Calculated properties

| Crystal | Symmetry | Case | Theory | Volume [Å³/atom] | lab value |
|---|---|---|---|---|---|
| NaSbS$_2$ | C2/m | - | PET-OMAD-S (machine-learned potential) | 22.6 | NaSbS2 (P-1): volume = 23.95 Å³/atom (diffraction) |
| FeCo9Ni2 | P3m1 | - | HSE03 | 11.9 | - |
| MgNiGaO$_4$ | Imma | - | DFT-PBEsol | 9.8 | - |
| ZrNi2Si2 | I4/mmm | +2% biaxial strain in the (100) plane | DFT-HSE06 | 13.8 | unstrained ZrNi2Si2 (I4/mmm): volume = 13.61 Å³/atom (diffraction) |
| Ta$_6$IrRh | Pm$\bar{3}$ | - | AM05 | 16.6 | - |
| ordered Sr$_{0.5}$Ca$_{0.5}$PdAl$_2$Si | C2 | - | HSEsol | 18.6 | - |
| Ga$_3$Ge$_2$ | R$\bar{3}$m | - | DFT-r2SCAN | 19.3 | - |
| Mg2SiO4 | I-42d | - | rigid-ion Morse (force field) | 11.6 | Mg2SiO4 (Pnma): volume = 10.34 Å³/atom (diffraction) |
| Fe$_3$Pd | Immm | - | DFT-PBEsol | 12.3 | Fe3Pd (Pm-3m): volume = 13.91 Å³/atom (diffraction) |
| Nb$_2$CrMn$_3$Ru$_6$ | C2/m | - | DFT-PBEsol | 13.8 | - |
| AuInS$_2$ | P4$_2$/m | biaxial ε$_∥$ = -0.5%, (001) plane | DFT-HSE06 | 34.2 | - |
| Ti$_4$MoSi$_3$ | Cmmm | at a pressure of 2 GPa | MACE-MPA-0 (machine-learned potential) | 14.4 | - |
| LaErLi$_2$Si$_2$ | P$\bar{3}$m1 | - | DFT-PBEsol | 20.7 | - |
| PN$_2$F$_5$ | P1 | - | PET-MAD-S 1.6+D3(BJ) (machine-learned potential) | 15.3 | - |
| HfPdCo | I4mm | - | PET-OMat-S (machine-learned potential) | 15.7 | - |
| NiAuPd$_3$In | P$\bar{6}$m2 | - | TM | 15.4 | - |
| InAlTe2 | I4/mcm | started as I4/mcm | DFT-PBEsol | 28.9 | - |
| FeIr$_4$In$_3$ | P4/mmm | biaxial ε$_∥$ = -2.4%, (001) plane | DFT (LDA) | 15.1 | - |
| NbMoW$_2$Ru$_4$Co$_8$ | I4mm | - | DFT-PBEsol | 12.2 | - |
| La$_3$HfN$_2$ | I4/mmm | - | DFT-r2SCAN | 22.2 | - |
| n-decane (C$_{10}$H$_{22}$) | - | - | HSE06+D3(BJ) | 7.6 | volume = 7.93 Å³/atom (150 K, diffraction) |
| Sr$_2$HgAsSb | Cmc2$_1$ | biaxial ε$_∥$ = +0.5%, (001) plane | PET-OMAD-S (machine-learned potential) | 30.3 | - |
| YPd | Pnma | - | PET-OMat-S (machine-learned potential) | 22.5 | - |
| CuInTe2 | I-42d | -2.25% uniaxial strain along [001] | PET-OMat-S (machine-learned potential) | 31.0 | unstrained CuInTe2 (I-42d): volume = 29.33 Å³/atom (diffraction) |